Calculated properties

Compound; Space group; Case; Theory; Remark; Result; experiment
MoGe2; -; (001) film, about 12 Å thick, with Si for the outermost Ge; PBEsol+SOC; -; work function φ 4.46 eV; -
m-hafnium dioxide; -; N on the O site (4-fold site), on 1 of 16 sublattice sites; SevenNet-0 (machine-learned potential); -; substitution energy 5.22 eV; -
α-GeSe; Pnma; sheet, 4 layers; HSE06@PBE; -; E_vac − E_CBM 3.48 eV; GeSe (Pnma): electron affinity 4.27 eV (ionisation energy less the band gap)
HfCoNiSi2; C2/m; (010) surface, 3.7 Å film; MACE-MPA-0 (machine-learned potential); -; surface energy σ 2.18 J/m2; -
chromium boride Cr3B4; Immm; (100) face, slab thickness = 5.8 Å; DFT (LDA); doubtful; theoretical bandgap 0.00 eV; bulk Cr3B4 (Immm): band gap 0 eV (metallic, no gap)
hafnium tantalum carbide HfTa2C3; I4/mmm; O on the C site (next to 4 Hf and 2 Ta), on 1 of 15 sublattice sites; DFT-PBEsol; -; substitution energy -3.29 eV; -
Ge4Si; Cm; -; GFN1-xTB (tight binding); -; "theoretical max. energy gap near E_F 0.243 eV; theoretical HOMO-LUMO gap 0.243 eV"; Ge0.8Si0.2 (alloy, Fd-3m): band gap 0.86 eV (single crystal)
tungsten hemiboride; I4/mcm; Ti on the W site, (001)-oriented, in-plane biaxial strain of -2%, 1 of 16 sites doped; DFT-PBE; -; electronic density of states near the Fermi level (within about 0.4 eV) 0.511 states/eV per atom; -
Al3As2Sb; I-4m2; neutral vacancy on the As sublattice, supercell size: 30 atoms; hybrid DFT (HSE06); -; "net spin magnetisation per cell 0.988 μB; maximum spin magnetic moment on a single atom 0.039 μB"; -
magnesium copper titanium oxide MgCu2TiO4; C2/m; (010) face, slab thickness = 7.6 Å; DFT-PBE; -; E_vac − E_CBM 4.10 eV; -
ordered CsPbCl1.5I0.5Br; Pmm2; -; hybrid DFT (HSE06); doubtful: it includes the strain energy of another functional's geometry; Cs2Pb2Cl3Br3–Cs2Pb2Cl3I3 mixing energy (Pmmm endmembers as reference) 9.110 meV atom⁻¹; -
Bi3SbS3Te3; -; sheet; DFT-PBE; doubtful; E_vac − E_CBM 4.87 eV; -